Calculated properties

Crystal & Space group & System & Method & Theoretical VBM–CBM gap [eV] & experiment \\
\hline
cubic TiGe & F-43m & using the SnGe cell parameters & HSE06 hybrid DFT & 0.89 & - \\
tetragonal ordered Hf0.5Zr0.5Se2 & I-4m2 & +2.25% isotropic strain within the (001) plane & LDA+SOC & 0.00 & - \\
Hf2SnSiO8 & I-4m2 & - & r2SCAN meta-GGA & 4.18 & - \\
rhombohedral ordered NaCl0.5Br0.5 & R-3m & +2% isotropic strain within the (10-10) plane & GW (G0W0@PBE) & 6.69 & - \\
rhombohedral dibismuth triselenide & - & - & PBE0 & 1.11 & band gap 0.27 eV (tetradymite, 298 K) \\
orthorhombic trilithium vanadate & Pmn21 & - & DFT-LDA & 4.05 & optical gap 3.87 eV (single crystal, UV-visible transmission edge) \\
tetragonal Ca2ZrPbO6 & P4/mmm & - & HSE06@PBE & 3.46 & - \\
rhombohedral ordered Cd0.5Hg0.5S & R3m & -2.4% isotropic strain within the (0001) plane & PBEsol+D3(BJ) & 0.00 & - \\
tetragonal PbRuO2Se & P4/mmm & external pressure of 15 GPa & HSE06 hybrid DFT & 0.00 & - \\
tetragonal PbSnSSe & P4/mmm & +2% [110] uniaxial strain & DFT-LDA & 0.00 & - \\
tetragonal strontium dioxide & I4/mmm & - & GW (G0W0@PBE) & 5.19 & - \\
tetragonal InGa2P3 & I-4m2 & +2.25% isotropic strain within the (110) plane & PBE+D3 & 1.10 & - \\
rhombohedral ordered Na0.5Li0.5BiO3 & R3 & - & DFT (PBE) & 0.72 & - \\
Li2NiH4 & I4/mmm & on the lattice of Li2PdH4 & HSE06 hybrid DFT & 2.02 & - \\
RbNaSe & F-43m & - & GW (G0W0@LDA) & 3.08 & - \\
tetragonal ordered BaTi0.5Zr0.5O3 & P4/mmm & - & DFT (PBEsol) & 1.83 & BaTi0.5Zr0.5O3 (alloy, Pm-3m): band gap 3.3 eV (diffuse reflectance) \\
RbNaHI & P4mm & +1% uniaxial strain along [001] & PBE+D3 & 3.53 & - \\
tetragonal ZrWTe8 & P422 & - & SCAN & 0.00 & - \\
Ru2NiAl3 & Pmmm & +2.25% uniaxial strain along [100], other dimensions held & DFT (PBE) & 0.00 & - \\
tetragonal Ga2Al & I4/mmm & - & optB88-vdW & 0.00 & - \\
rhombohedral Li2NbAsO6 & R3 & - & GW (G0W0@PBE) & 4.77 & - \\
cubic KO4Cl & F-43m & external pressure of 3 GPa & DFT (PBEsol) & 5.51 & KO4Cl (Pnma) at ambient pressure: band gap 6.0 eV (approximate value) \\
monoclinic TiRu3O8 & P2/m & -3% isotropic strain within the (001) plane & DFT (PBEsol) & 0.00 & - \\
orthorhombic ordered Ga0.2Al0.8P & Imm2 & external pressure of 1 GPa & HSE06@PBE & 2.26 & - \\